Simulation summary

At the DFT (PBEsol) level, a neutral Zn-on-Hg antisite (next to 3 Se and 1 Te) in HgZnSeTe (R3m) (32-atom cell, from the pure elements) shows a ΔE$_f$ of -0.66 eV. According to r2SCAN meta-GGA, a (010)-oriented surface of Zr$_2$FeSi$_2$ (C2/m) (slab thickness = 3.9 Å) has a nearest-neighbor distance averaged over all atoms of 2.403 Å, a slab thickness d between the centres of the outermost atoms of 2.521 Å and a minimum nearest-neighbour distance of 2.269 Å. According to DFT (PBEsol), a substitutional lead impurity at the tantalum site (PbTa) in Ta$_2$Sn (I4/mmm) (1 in every 18 substituted) has a substitutional energy of 2.42 eV. According to DFT-LDA, NaLiCuF$_6$ (P312) has a net spin moment of 0.11 Bohr magnetons per atom. At the DFT (PBEsol) level, Zn2SiO4 (R-3) shows a V/N of 12.4 Å³ per atom. As measured, it has a volume of 12.52 Å³/atom (diffraction). According to PET-MAD-S 1.6 (machine-learned potential), a (100)-oriented surface of RbLiSe (P4/nmm) (slab thickness = 11.4 Å) has a surface energy γ of 0.40 J m-2. According to HSE06 hybrid DFT, a (100) film of Mg$_6$AuGa (thickness ≈ 7 Å, indexed as {110} in the underlying tetragonal cell, Al substituted for the outermost Mg) (remark: doubtful) has an electronic DOS in a window of about ±0.2 eV centered on the Fermi energy of 0.457 states/eV per atom. At the MACE-MPA-0 (machine-learned potential) level, a (110)-oriented surface of SrCaAuAg (F$\bar{4}$3m) (slab thickness = 7.9 Å) shows a surface energy γ of 0.45 J m-2. According to r2SCAN+SOC, a (001)-oriented surface of Zr$_5$S$_2$ (C2/c) (slab thickness = 6.4 Å) has a work function Φ of 3.49 eV. According to HSE06 hybrid DFT, the (110) surface of Ta3Si (I-4) (14.4 Å film) has an electronic DOS in a window of about ±0.2 eV centered on the Fermi energy of 0.495 states/eV per atom. At the SevenNet-l3i5+D3(BJ) (machine-learned potential) level, LaAlSiO5 (C2/c) shows a V/N of 11.5 Å³ per atom. At the DFT (PBEsol) level, a (010)-oriented surface of Pb$_5$S$_2$Se$_3$ (Immm) (slab thickness = 12.1 Å) shows an ionisation energy of 4.44 eV.